[GW (G0W0 from HSE06)] CdAuAgSiS4 (space group I-4, #82): theoretical Eg (direct) = 1.900 eV
[DFT (PBEsol)] CuNiSbS3 (space group P212121): theoretical Eg (direct) = 0.245 eV
[r2SCAN0] t-HfO2, +4.5% shear, axes [001] and [110]: theoretical Eg (direct) = 7.629 eV; vs lab value: unstrained HfO2 (monoclinic, P21/c): smallest direct gap = 5.61 eV (powder, 300 K, diffuse reflectance)
[GW (G0W0 from r2SCAN)] Ag2BiGaS4 (space group I-42m): theoretical Eg (direct) = 1.792 eV
[OFR2] Ga3In5Te4Se4 (space group P3m1, #156): theoretical Eg (direct) = 0.241 eV
[evGW0@r2SCAN] SnZn2Ag4SiO8 (space group P1, #1): theoretical Eg (direct) = 1.655 eV
[AM05] Al3InPAs3 (space group P3m1, #156): theoretical Eg (direct) = 1.165 eV
[vdW-DF2] HfTiO4 (space group P-421m), -0.8% biaxial strain in the (001) plane: theoretical Eg (direct) = 2.434 eV
[DFT (PBEsol)] epsilon-FeSi (space group P2_13, #198), (110) biaxial strain, ε = -3% (remark: doubtful: the gap is so narrow that the bands may be crossed or inverted): theoretical Eg (direct) = 0.054 eV; vs lab value: unstrained FeSi (cubic FeSi (B20), P213): smallest direct gap = 0.07 eV (single crystal, 7 K, spectroscopic ellipsometry)
[vdW-DF3-opt1] octafluoronaphthalene (C10F8), 0.5 GPa: theoretical Eg (direct) = 2.979 eV
[r2SCAN0] FrK2AgAu2Bi2 (space group C2/m): theoretical Eg (direct) = 2.069 eV, median photon energy hν for optical transitions = 3.945 eV
[DFT (r2SCAN)] keatite (SiO2) (space group P43212), -1.5% uniaxial strain along [110]: theoretical Eg (direct) = 6.289 eV; vs lab value: unstrained SiO2 (P42/mnm): optical gap = 8.75 eV (single crystal, 290 K, optical absorption threshold)
[hybrid DFT (HSE06)] ilmenite-type SnCaO3, (0001) biaxial strain, ε = -4.5%: theoretical Eg (direct) = 5.557 eV, harmonic mean of the directional hole effective masses = 2.089 mₑ, average in-plane stress (tensile positive) = -15.35 GPa
[MGGAC] ScTaS4 (space group P2/m), +2.4% biaxial strain in the (100) plane, other dimensions held: theoretical Eg (direct) = 0.851 eV
[hybrid DFT (HSE06)] Ca2GeP2 (space group Cmc2_1, #36): theoretical Eg (direct) = 1.152 eV
[hybrid DFT (HSE06)] BaAs2O6 (space group C2/c, #15): theoretical Eg (direct) = 5.014 eV
[DSH] AgLa2LiO2Te2 (space group P-4m2, #115): theoretical Eg (direct) = 3.266 eV
[sX-LDA] Cs3RbLi2BiAs (space group P3m1) (remark: doubtful: the gap is so narrow that the bands may be crossed or inverted): theoretical Eg (direct) = 0.117 eV
[B1WC] YOBr (space group P4/nmm), on the lattice of SbOBr: theoretical Eg (direct) = 5.787 eV
[GLLB-SC] BiHfSrNaO6 (space group F-43m, #216): theoretical Eg (direct) = 3.716 eV
[GW (G0W0 from HSE06)] Al2Mg3P4 (space group C2/c, #15), 6 GPa: theoretical Eg (direct) = 2.200 eV
[r2SCAN-L] C2H6N10S2 (space group P-1): theoretical Eg (direct) = 2.502 eV
[B1WC] ZnHg3Cd2S6 (space group P3m1, #156): theoretical Eg (direct) = 1.153 eV
[vdW-DF-C09] ZnNa2GeTe4 (space group I-4, #82): theoretical Eg (direct) = 1.240 eV
[hybrid DFT (HSE06)] YLa3Ba3O9 (space group R3, #146): theoretical Eg (direct) = 4.514 eV
[SCAN+rVV10] Zr5Al15La3O37 (space group Cc, #9) (remark: doubtful: the cells may differ in a second way, such as a distortion that only some of them made, so their differences needn't come from the stated change): theoretical Eg (direct) = 4.303 eV
[GW (G0W0 from LDA)] cubic CsPbCl3 (space group Pm-3m), -3% biaxial strain in the (001) plane: theoretical Eg (direct) = 2.597 eV
[LAK] C6H8Cl2N2Pt (space group P2/c, #13): theoretical Eg (direct) = 1.863 eV
[DFT-LDA] CdZnCaSeO6 (space group R3, #146), cell parameters taken from CaZnCdTeO6 (remark: doubtful: a control may not isolate what it is meant to, or may not be quite as described): theoretical Eg (direct) = 1.343 eV
[hybrid DFT (HSE06)] ScGaF6 (space group R-3): theoretical Eg (direct) = 9.181 eV
[hybrid DFT (HSE06)] MgPbZn4Te6 (space group P3m1), on the lattice of MgHgZn4Te6: theoretical Eg (direct) = 1.544 eV
[HSE06+D3(BJ)] SnO (space group Pmn2_1, #31): theoretical Eg (direct) = 2.760 eV; vs lab value: SnO (P4/nmm): smallest direct gap = 2.27 eV